Computed values

Calculations on ZrNbGe in P4/nmm with r2SCAN+SOC yield an electronic density of states near the Fermi level (within about 0.4 eV) of 0.447 states/eV per atom.
With DFT (PBEsol), we obtain for InBN2 in P-4m2 (-1.5% (110) biaxial strain) a lowest zone-center optical phonon frequency (negative if imaginary) of 244.2 cm-1, a mean κ_lat (T = 300 K) of 42.54 W m-1 K-1, a lattice thermal conductivity perpendicular to the c axis at room temperature of 45.72 W m-1 K-1, a c-axis phonon thermal conductivity κph at room temperature of 36.18 W m-1 K-1 and an average lattice thermal conductivity of the isotopically pure crystal at room temperature of 42.95 W m-1 K-1.
With DFT (r2SCAN), we obtain for Mo3Co in Cmmm a D_calc of 10.12 g cm⁻³, an average nearest-neighbor distance of 2.531 Å, a length of lattice vector a of 3.284 Å, a unit cell dimension b of 4.182 Å, a unit cell dimension c of 8.285 Å and a mean Co-site bond distance (CN = 14) of 2.741 Å.
With DFT (r2SCAN), we obtain for Zn5HgS2Te4 in P3m1 a calculated band gap of 0.21 eV.
With DFT (r2SCAN), we obtain for Zn7S4Te3 in R3m a ΔHf of -0.73 eV per atom.
With rVV10, we obtain for GeSbSe3 in R3m an electronic density of states near the Fermi level (within about 0.2 eV) of 0.655 states/eV per atom, a c11 of 63.70 GPa, a c12 of 39.75 GPa, a c13 of 26.52 GPa, a c33 of 39.83 GPa and a c44 of -2.64 GPa.
With DFT (r2SCAN), we obtain for CdHg4SSeTe3 in Cm an average distance from Cd to its 4 nearest neighbors of 2.687 Å and an average distance from Hg to its 4 nearest neighbors of 2.774 Å.
Calculations on La3CoSn in Pm-3m (-1.6% (111) biaxial strain) with HISS+SOC yield a mean atomic volume of 28.7 Å^3/atom.
Calculations on CuInC4N4 in P-43m with TPSS yield a mean atomic volume of 22.8 Å^3/atom.
Calculations on Cs3TlF4 in R3m with PBEsol+D3(BJ) yield a ΔHf of -2.48 eV per atom.
Calculations on Be3HgTe4 in P-43m with GFN1-xTB (tight binding) (remark: without LO-TO splitting) yield a highest-frequency Γ mode without LO–TO splitting of 621 cm-1.
Calculations on coesite (SiO2) in C2/c (+2.4% biaxial strain in the (100) plane) with hybrid DFT (HSE06) yield a calculated minimum direct band gap of 7.521 eV. In experiments on unstrained SiO2 (P42/mnm), the optical gap is 8.75 eV (single crystal, 290 K, optical absorption threshold).
With MACE-MPA-0 (machine-learned potential), we obtain for Hf4ZnN2S in P-6m2 a mean atomic volume of 15.1 Å^3/atom.
With HISS, we obtain for Pt2CoAl3 in P4/mmm (uniaxially strained by -1.5% along [110]) an electronic density of states near the Fermi level (within about 0.2 eV) of 0.188 states/eV per atom.
With GFN1-xTB (tight binding), we obtain for W4S3Se5 in P3m1 (+1.2% (0001) biaxial strain) (remark: doubtful: it relaxed to a cell whose proportions differ from the given one's by over 8%) a mean atomic volume of 18.4 Å^3/atom.
Calculations on MgHgPb2P4 in I-4 with PET-OMAD-S (machine-learned potential) yield a bulk elastic modulus of 54 GPa.